Calculated properties

Within r2SCAN meta-GGA, Ag2AlGaTe4 [I-4] is found to have a volume of 30.6 Å³ per atom. B substituting for N (next to 5 Hf and 1 V) in Hf3VN4 [Cmmm] (1 in 16) was studied in PET-OMat-S (machine-learned potential), where its ΔE_sub equals 2.22 eV. HfFeGe [P-62m] was studied in DFT (PBEsol), where its DOS near E_F (about ±0.4 eV) equals 0.687 states/eV per atom. V(Si)^{0} (site 2 of 4) in PbSi4C5 [R3m] (30-site supercell, all Δμ = 0 relative to the elemental phases) was studied in vdW-DF-C09 (remark: doubtful: it includes the strain energy of another functional's geometry), where its formation energy E_f equals 7.10 eV. Within DFT (PBE), Si substituting for N (site 2 of 3) in YSc4N5 [R-3m] (1 in 15) is found to have a ΔE_sub of 5.93 eV. BiSeI [Pnma] was studied in DFT (PBEsol), where its theoretical electronic band gap equals 1.40 eV. In the lab, BiSeI (Pnma) shows a band gap of 1.29 eV (powder, diffuse reflectance). Within rev-vdW-DF2, Cu substituting for Ni in Ni2SbPS6 [P31m] (16.7% Cu) (remark: doubtful: the moment doesn't fit the electron count, so bands are partly filled on this k-mesh) is found to have a net spin magnetic moment per cell of 2.851 μB and a largest on-site spin moment of 0.472 μB. Within PET-OMAD-S (machine-learned potential), VNiF [R3m] is found to have a volume of 10.9 Å³ per atom. Within DFT (PBE), WSi3C4 [P-43m] is found to have a DOS near E_F (about ±0.4 eV) of 0.513 states/eV per atom, a maximum zone-centre vibrational frequency of the computational cell of 807.7 cm-1 and a mixing enthalpy with respect to F-43m SiC and F-43m WC of 317.4 meV per atom. Sn4S5Se3 [P1] was studied in HSE06@PBE, where its theoretical widest gap in the density of states around E_F equals 1.279 eV and its theoretical HOMO-LUMO energy gap ΔE_HL equals 1.279 eV. As measured, SnS1.25Se0.75 (alloy, P-3m1) has an optical gap of 1.71 eV (300 K, piezoreflectance). the SnGe2SeTe2 (11-20) surface [P3m1] (t_film = 4.2 Å) was studied in DFT (PBEsol), where its electron affinity (EA) equals 3.95 eV. Within DFT (PBEsol), the ordered Zr0.5Ti0.5O2 (0 1 0) surface [P2_1/m] (t_film = 5.8 Å) is found to have a mean distance to the closest neighbouring atom of 1.855 Å, a film thickness (nucleus to nucleus) of 5.119 Å and a shortest interatomic distance d_min of 1.797 Å.